DFT results

L-SbOF in No. 62, neutral H at an interstitial site (H_i), 24 atoms per supercell; SCAN; computed widest gap in the density of states around EF 2.159 eV; computed highest occupied to lowest unoccupied eigenvalue gap 0.000 eV
ZnCd2Se2Te in No. 156; HSE06@PBE; computed widest gap in the density of states around EF 1.315 eV; computed highest occupied to lowest unoccupied eigenvalue gap 1.315 eV
Al3BN4 in P-42m, Si substituting for Al (site 2 of 2), under +2.4% of biaxial strain in the (001) plane, 1 in 12; AM05; computed widest gap in the density of states around EF 2.239 eV; computed highest occupied to lowest unoccupied eigenvalue gap 0.000 eV
Ruddlesden–Popper K2NiF4; r2SCAN; computed widest gap in the density of states around EF 3.263 eV; computed highest occupied to lowest unoccupied eigenvalue gap 3.263 eV
YSc2InN4 in No. 119, Ca on the Y site (Ca_Y), on 1 of 4 sublattice sites; PBE (remark: doubtful); computed widest gap in the density of states around EF 0.859 eV
orthorhombic perovskite BaTiO3, K on the Ba site (K_Ba), on 1 of 6 sublattice sites; PBEsol; computed widest gap in the density of states around EF 2.129 eV; computed highest occupied to lowest unoccupied eigenvalue gap 0.000 eV; vs experiment: undoped BaTiO3 (perovskite, P4mm): band gap 3.3 eV (approximate)
Ge3Si5 in No. 38, at a (001) biaxial strain of +4.5%; GFN1-xTB (tight binding); computed widest gap in the density of states around EF 0.213 eV; computed highest occupied to lowest unoccupied eigenvalue gap 0.213 eV
CdPtF6 in R-3; PBE; computed widest gap in the density of states around EF 2.092 eV; computed highest occupied to lowest unoccupied eigenvalue gap 2.092 eV
InAlN2 in No. 160, O on the N site (O_N) (next to 1 Al and 3 In), on 1 of 14 sublattice sites; LDA; computed widest gap in the density of states around EF 0.738 eV; computed highest occupied to lowest unoccupied eigenvalue gap 0.000 eV; vs experiment: Al0.5In0.5N (alloy, wurtzite, P63mc): optical gap 2.56 eV (film, sputtered on sapphire, degenerate n-type 10^20-10^21 cm-3, Burstein-Moss shifted)
SrTiGeO5 in No. 14, vanadium on the Ge site, on 1 of 4 sublattice sites; PBEsol; computed widest gap in the density of states around EF 2.776 eV; computed highest occupied to lowest unoccupied eigenvalue gap 0.000 eV
2H-AlP, neutral Al vacancy (V_Al), 36 atoms per supercell; HSE06 (remark: doubtful); computed widest gap in the density of states around EF 1.564 eV; cell spin magnetic moment 3 μB; vs experiment: undoped AlP (zincblende, F-43m): band gap 2.45 eV (298 K, indirect)
Mg2GaAl3O8 in No. 166; HSE06@PBE; computed widest gap in the density of states around EF 6.345 eV; computed highest occupied to lowest unoccupied eigenvalue gap 6.345 eV
LiF, neutral F vacancy (V_F), 54 atoms per supercell; HSE06; computed widest gap in the density of states around EF 6.885 eV; computed highest occupied to lowest unoccupied eigenvalue gap 2.296 eV; cell spin magnetic moment 1 μB; maximum atom-resolved spin moment 0.017 μB; vs experiment: undoped LiF (Fm-3m): band gap 14.2 eV (bulk)
InGa3Te2Se2 in No. 156; HSE06@PBE; computed widest gap in the density of states around EF 0.401 eV; computed highest occupied to lowest unoccupied eigenvalue gap 0.401 eV
CuCrS2 in R3m, neutral Cu-on-Cr antisite, 28-atom cell; LDA (remark: doubtful: the moment doesn't fit the electron count, so bands are partly filled on this k-mesh); computed widest gap in the density of states around EF 0.269 eV; computed highest occupied to lowest unoccupied eigenvalue gap 0.000 eV; vs experiment: CuCrS2 (R3m): band gap 0.83 eV (nanostructure, UV-vis-NIR absorption)
Sc2InAl2N5 in No. 166; PBE; computed widest gap in the density of states around EF 1.440 eV; computed highest occupied to lowest unoccupied eigenvalue gap 1.440 eV
tetragonal scheelite BiVO4 in I41/a, Cl substituting for O, 6.25% Cl; LDA; computed widest gap in the density of states around EF 1.726 eV; computed highest occupied to lowest unoccupied eigenvalue gap 0.276 eV
CdMg3O4 in P-4m2, Cu substituting for Mg (site 2 of 2), 1 in 12; LDA (remark: doubtful: the run may have ended in a false, metastable or unconverged electronic or spin state); computed widest gap in the density of states around EF 0.607 eV; computed highest occupied to lowest unoccupied eigenvalue gap 0.000 eV
KLaTi2O6 in P4/mmm, neutral Ti vacancy, 40-atom cell; r2SCAN; computed widest gap in the density of states around EF 2.056 eV; computed highest occupied to lowest unoccupied eigenvalue gap 0.000 eV
CuPt-ordered InGaP2 in No. 160, Hg on the In site (Hg_In), on 1 of 7 sublattice sites; PBE+D3(BJ); computed widest gap in the density of states around EF 0.413 eV; computed highest occupied to lowest unoccupied eigenvalue gap 0.000 eV; vs experiment: undoped Ga0.5In0.5P (CuPt-ordered, R3m): band gap 1.85 eV (298 K, ordered alloy, smallest gap observed)
stannite Cu2CdSnSe4 in No. 121; PBEsol+D3(BJ); computed widest gap in the density of states around EF 0.428 eV; computed highest occupied to lowest unoccupied eigenvalue gap 0.000 eV; vs experiment: band gap 0.96 eV (tetragonal)
AlAs, Sb on the As site (Sb_As), on 1 of 16 sublattice sites; r2SCAN; computed widest gap in the density of states around EF 1.679 eV; computed highest occupied to lowest unoccupied eigenvalue gap 1.679 eV; vs experiment: undoped AlAs (F-43m): band gap 2.16 eV (298 K)
HfZrSi2O8 in No. 119; HSE06@PBE; computed widest gap in the density of states around EF 6.961 eV; computed highest occupied to lowest unoccupied eigenvalue gap 6.961 eV
Cu2Ga2SSe3 in No. 5, neutral Ga vacancy (V_Ga), 32 atoms per supercell; LDA; computed widest gap in the density of states around EF 0.243 eV; computed highest occupied to lowest unoccupied eigenvalue gap 0.000 eV; vs experiment: undoped CuGaS0.5Se1.5 (alloy, I-42d): optical gap 1.67 eV (absorption)